Simulation summary

hafnium niobium carbide (HfNbC₂) (P-6m2)
functional: PBE
cell volume per atom: 11.9 Å^3/atom

ordered Ga₁.₅Al₀.₅O₃ (R3), neutral antisite Al on the Ga sublattice (AlGa) (site 3 of 3), 40-atom supercell, elemental reference states
functional: SevenNet-0 (machine-learned potential)
formation energy E_f: -2.89 eV

La2BiAlO6 (R-3)
functional: PBE
heat of formation: -2.70 eV per atom

C1 N2 Nb3 (100) surface (C2/m), 4.7 Å slab
functional: PBEsol
density of states within about 0.2 eV of the Fermi energy: 0.533 states/eV per atom

β-WP₂
functional: PBE
heat of formation: -0.40 eV per atom

CoAl intermetallic (R-3m), (10-10) surface, 6.2 Å slab
functional: PBEsol
magnetic moment: 0.33 μB/atom

zinc-blende CdTe (F-43m)
functional: PET-OMat-S (machine-learned potential)
cell volume per atom: 36.4 Å^3/atom
measured: volume 34.01 Å³/atom (diffraction)

GeCrTe3 (R-3), sheet, 2 layers
functional: HSE06
largest atomic spin magnetic moment: 3.401 μB